First-principles data

With r²SCAN with HSE06 band edges, we obtain for Ba on the Sc site (Ba_{Sc}) in Ba₂Sc₂(B₂O₅)(BO₃)₂ (space group C2/c) (4a position (0, 0, 0), optimal growth conditions for forming this defect) (remark: further charges may be stable) a defect formation energy at the valence band maximum (q = 0) of 2.60 eV and a defect formation energy at the valence band maximum (q = -1) of 3.78 eV.
Calculations on a native Sn interstitial (Snᵢ) in alpha-stannous sulfide with HSE06 yield a trap level Et − Ev (+4/+3) of 0.16 eV, a trap depth Ec − Et (+4/+3) of 1.02 eV, a trap level Et − Ev (+3/+2) of 0.17 eV, a trap depth Ec − Et (+3/+2) of 1.01 eV, a trap level Et − Ev (+2/0) of 0.77 eV and a trap depth Ec − Et (+2/0) of 0.41 eV.
Calculations on RhPd₂Pt₆ (space group C2/m) with r²SCAN with spin–orbit coupling yield a magneto-crystalline anisotropy energy density K_MCA of 2.60 MJ/m³, a magnetic anisotropy energy (MAE) of 2.2 meV per magnetic atom, a magnetic anisotropy field HK of 21 T, a hardness parameter κ of 5.71 and a BH_max limit of 20 kJ/m³.
Calculations on stannite-type CuZn₂InSe₄ with GW (G0W0 from r²SCAN) yield a calculated bandgap of 1.50 eV.
Calculations on Cs₂Rb₃IrO₆ (space group C2/m) with r2SCAN yield a modulus of the iridium nuclear quadrupole coupling e²Qq/h of 317 MHz and a highest Ir NQR frequency of 160 MHz.
Calculations on Y₂Fe₁₂Co₅ (space group R-3m) with r²SCAN with spin–orbit coupling yield an orbital contribution to the Y magnetic moment with spins oriented along the c axis of -0.010 μ_B and an orbital magnetic moment of yttrium with spins along the a axis of -0.010 μ_B.
Calculations on Ga₅As₃Se₃ (space group Pmm2) with r²SCAN+rVV10 yield an rms atomic displacement of gallium per Cartesian direction at 298 K of 0.100 Å, an rms atomic displacement of arsenic per Cartesian direction at 298 K of 0.091 Å and an rms atomic displacement of selenium per Cartesian direction at 298 K of 0.106 Å.
Calculations on dialuminum triselenide (Al₂Se₃) (space group Imm2) with r²SCAN+rVV10 yield an rms displacement of Al along the a axis at 298 K of 0.103 Å, an rms displacement u_rms of Al along [010] at T = 298 K of 0.103 Å, an rms displacement of Al along c at 298 K of 0.108 Å, an rms displacement of Se along the a axis at 298 K of 0.113 Å, an rms displacement u_rms of Se along [010] at T = 298 K of 0.104 Å and an rms displacement of Se along c at 298 K of 0.104 Å.
Calculations on a film of emplectite BiCuS₂ (001) on rhombohedral Sr₂NI (10-14) with r²SCAN+rVV10 with HSE06 band edges (remark: this method missed its lab check) yield a band offset VBM(film) − VBM(substrate) of 0.00 eV.
Calculations on La₇P₅S (space group Cmcm) with r²SCAN+rVV10 yield a La–P nearest-neighbor distance of 2.84 Å and a La–S nearest-neighbor distance of 3.00 Å.
With r²SCAN with spin–orbit coupling, we obtain for Cu₂FeInS₄ (space group I-42m) a magneto-crystalline anisotropy energy density K_MCA of 0.024 MJ/m³ and a magnetic anisotropy energy (MAE) of 0.023 meV per magnetic atom.
Calculations on Sc₂NiIrGa₄ (space group Amm2) with r2SCAN yield a zz component of the Ir electric-field-gradient tensor in its principal axis system of 9.22 ×10²¹ V/m² and an asymmetry parameter η of the Ir EFG tensor of 0.19.
Calculations on CdBeS₂ (space group I-42d) with r2SCAN yield a hole-polaron mass m_pol of 0.97 mₑ.
Calculations on F incorporated on the O sublattice (F_{O}) in GeNb₂O₆ (space group Cc) (Wyckoff position 4a (0.06, 0.08, 0.29)) with r²SCAN with HSE06 band edges (remark: further charges may be stable) yield a trap depth Ec − Et (+1/0) of 0.36 eV.
With GW (G0W0 from r²SCAN), we obtain for CoAuS₂ (space group R-3m) a calculated bandgap of 0.98 eV.
With r2SCAN, we obtain for YNi₂Pt₃ (space group P6/mmm) a zz component of the Pt electric-field-gradient tensor in its principal axis system of -22.2 ×10²¹ V/m² and an asymmetry parameter η of the Pt EFG tensor of 0.39.
Calculations on La5O2NS4 (space group C2/m) with r2SCAN yield an electron effective mass including polaronic renormalisation of 2.8 mₑ.
Calculations on Mn₂RhPt (space group P4/mmm) with r2SCAN yield an asymmetry parameter η of the Mn EFG tensor of 0.09.
With r2SCAN, we obtain for SrCa3Au4 (space group P4/mmm) a zz component of the Au electric-field-gradient tensor in its principal axis system of 3.93 ×10²¹ V/m², an asymmetry parameter η of the Au EFG tensor of 0.58, a modulus of the gold nuclear quadrupole coupling e²Qq/h of 51.9 MHz and a highest Au NQR frequency of 27.4 MHz.
Calculations on Ba incorporated on the Au sublattice (Ba_{Au}) in CuAuGa₂O₄ (space group P-6m2) (defect formation energy minimized over growth conditions) with r²SCAN with HSE06 band edges (remark: further charges may be stable) yield a defect formation energy at the valence band maximum (q = +1) of 1.68 eV and a defect formation energy at the valence band maximum (q = 0) of 3.12 eV.
With r2SCAN, we obtain for V2O5 (space group Cc) (at 300 K) an a-axis phonon thermal conductivity κph of 3.5 W m-1 K-1, a κL along b of 1.8 W m-1 K-1 and a phonon thermal conductivity parallel to c of 3.1 W m-1 K-1. Measurements on V2O5 (Pmmn) find a thermal conductivity of 4.4 W/(m K) (298 K).
Calculations on TlTbTe2 (space group R-3m) with r²SCAN+rVV10 and r²SCAN yield an electron effective mass including polaronic renormalisation of 0.93 mₑ.
With GW (G0W0 from r²SCAN), we obtain for orthorhombic diruthenium trisilicide a calculated lowest direct bandgap of 0.92 eV, a calculated SOC-corrected band gap of 0.92 eV and a calculated Eg^dir (with SOC) of 0.92 eV. When it is measured, the band gap is 1.1 eV (300 K) and the band gap is 0.84 eV (single crystal, photothermal deflection spectroscopy).
Calculations on C₁₆H₂₀MnN₆O₈ (space group P-1) with r²SCAN with spin–orbit coupling yield a magneto-crystalline anisotropy energy density K_MCA of 0.0038 MJ/m³ and a magnetic anisotropy energy (MAE) of 0.010 meV per magnetic atom.
Calculations on Sr₅Mg₄In₄ (space group I4/m) with r2SCAN yield a modulus of the indium nuclear quadrupole coupling e²Qq/h of 89.5 MHz and a highest In NQR frequency of 14.6 MHz.
Calculations on Y2CoFeO6 (space group C2/m) with r²SCAN+U yield an effective DOS Nv (T = 300 K) of 3e+19 cm^-3, an energy separation to the next valence band of the same spin of 0.28 eV and an energy distance to the opposite-spin VBM of 0.34 eV.
Calculations on Al₃BC (space group P6₃/mmc) with r²SCAN with spin–orbit coupling (remark: The undoped crystal's own electrons and holes change the coefficient by 10 μV/K or more up to 10¹⁸ per cm³ at 600 K and up to 10¹⁹ at 900 K, and the second set's often at heavier doping and lower temperature too. Those values hang on the gap, and on giving electrons and holes the same relaxation time. r2SCAN usually makes a gap too narrow. HSE06 gives these bands a gap of 0.99 eV) yield an undoped conductivity σ divided by scattering time τ at 300 K of 4.7e-06 ×10¹⁸ per Ω m s.
With r2SCAN, we obtain for Ag2HgSiSe2S2 (space group C2) an rms atomic displacement of silver per Cartesian direction at 298 K of 0.234 Å, an rms atomic displacement of mercury per Cartesian direction at 298 K of 0.192 Å, an rms atomic displacement of silicon per Cartesian direction at 298 K of 0.108 Å, an rms atomic displacement of selenium per Cartesian direction at 298 K of 0.152 Å and an rms atomic displacement of sulfur per Cartesian direction at 298 K of 0.139 Å.
With r2SCAN, we obtain for Cu2ZnGeTeS3 (space group Cm) an rms atomic displacement of copper per Cartesian direction at 298 K of 0.122 Å, an rms atomic displacement of zinc per Cartesian direction at 298 K of 0.110 Å, an rms atomic displacement of germanium per Cartesian direction at 298 K of 0.087 Å, an rms atomic displacement of tellurium per Cartesian direction at 298 K of 0.093 Å and an rms atomic displacement of sulfur per Cartesian direction at 298 K of 0.093 Å.
Calculations on HfP₂S₆ (space group R3) with r²SCAN+rVV10 and r²SCAN yield an electron effective mass including polaronic renormalisation of 1.9 mₑ.
Calculations on Sr₂VWO₆ (space group C2/m) with HSE06 yield a calculated lowest direct bandgap of 1.12 eV.
With r2SCAN, we obtain for Ca₂YAgAu₂In₃ (space group Amm2) a zz component of the Au electric-field-gradient tensor in its principal axis system of 32.8 ×10²¹ V/m², an asymmetry parameter η of the Au EFG tensor of 0.15, a modulus of the gold nuclear quadrupole coupling e²Qq/h of 434 MHz and a highest Au NQR frequency of 218 MHz.